Task: estimate the HSE06 result for a nanosheet of Ge₂SbAlS₅ (+1.6% biaxial strain in its plane).
Answer: calculated smallest valence-to-conduction band gap at the same k-point 1.034 eV

Task: estimate the HSE06@PBE result for InGa₂AlO₆ in #146.
Answer: calculated smallest valence-to-conduction band gap at the same k-point 4.814 eV

Q: What does PBEsol give for Rb₂MgZnF₆ in #123 (+1.5% biaxial strain in the (001) plane)?
A: The calculated smallest valence-to-conduction band gap at the same k-point is 5.766 eV.

Q: What does optB88-vdW give for HfSiO₄ in #69 (-2.4% uniaxial strain along [010], other dimensions held)?
A: The calculated smallest valence-to-conduction band gap at the same k-point is 4.156 eV.

Q: What does HSE06 give for Ge₂ZrTiO₆ in #123?
A: The calculated smallest valence-to-conduction band gap at the same k-point is 2.724 eV.

Task: estimate the PBE result for PbAs₂S₄ in #62 (at 2 GPa).
Answer: calculated smallest valence-to-conduction band gap at the same k-point 0.867 eV

Task: estimate the GW (G₀W₀@PBEsol) result for W₂Se₃Te in #11.
Answer: calculated smallest valence-to-conduction band gap at the same k-point 1.244 eV

Q: What does LDA give for Zn2NCl in P3m1 (remark: doubtful: the gap is so narrow that the bands may be crossed or inverted)?
A: The calculated smallest valence-to-conduction band gap at the same k-point is 0.015 eV.
When Zn2NCl (Pna21) is measured, the band gap is 3.21 eV.

Task: estimate the optB88-vdW result for a nanosheet of W₂Mo₂S₅Se₃ (+2.4% uniaxial strain in its plane, at right angles to a shortest lattice vector).
Answer: calculated smallest valence-to-conduction band gap at the same k-point 1.544 eV

Q: What does PBE0@PBE give for smithsonite (ZnCO₃) (at 5 GPa)?
A: The calculated smallest valence-to-conduction band gap at the same k-point is 7.794 eV.

Task: estimate the PBEsol result for CaMgZnN₂ in #13 (on the lattice of SrMgZnN2).
Answer: calculated smallest valence-to-conduction band gap at the same k-point 0.805 eV
Experimentally, unstrained CaMgZnN2 (alloy, P-3m1) has a band gap of 2.45 eV (300 K, band-to-band photoluminescence peak).

Task: estimate the PBE0 result for PdF2-type MgF₂.
Answer: calculated smallest valence-to-conduction band gap at the same k-point 9.774 eV
In experiments on MgF2 (P42/mnm), the optical gap is 11.8 eV (single crystal, approximate one-photon absorption edge).